Computed values

In the lab, unstrained ZnS (16-layer polytype, P63mc) shows a volume of 19.78 Å³/atom (diffraction).
Task: estimate the Stillinger-Weber (force field) result for ZnS (P6₃mc) (-0.5% strain applied along the [1-100] axis).
Answer: V/N 19.7 A^3/atom

Task: estimate the r²SCAN result for MgCN₂ (R-3m) (at 16 GPa).
Answer: V/N 9.5 A^3/atom